First-principles data

rhombohedral Ba₆Mo₂N₆O in R-3, #148
functional: DFT (r2SCAN)
calculated bandgap: 0.85 eV

rhombohedral YMn₃Al₃GaO₁₂ in R-3, #148, 120° spin structure
functional: hybrid DFT (HSE06)
calculated bandgap: 4.50 eV

Sr2IrCoSi2 in P-4m2
functional: HSE12s
calculated bandgap: 0.00 eV

orthorhombic BaCu₂Se₂ in Pnma, #62, +3% equibiaxial strain in (001), other strain components zero
functional: evGW@r2SCAN
calculated bandgap: 1.20 eV
observed: unstrained BaCu2Se2 (Pnma): band gap = 1.63 eV (diffuse reflectance)